First-principles data

Na2HgO2 (I4/mmm), (100) surface, 6.9 Å film / HSE06@PBE / ionization potential (IP) 4.5 eV
rock-salt GaN (Fm-3m) / CHGNet 0.3.0+D3(BJ) (machine-learned potential) / volume 10 Å³ per atom [lab value: GaN (P63mc): volume = 11.52 Å³/atom (diffraction)]
tetragonal Ge₂SiN₄ (I-42d), Al-for-Ge substitution, 1 in 8 / DFT-PBE (remark: doubtful: it includes the strain energy of another functional's geometry) / energy of substitution -1.7 eV
BaNCSCl (P21/m) / DFT (r2SCAN) / shortest nearest-neighbor distance 1.181 Å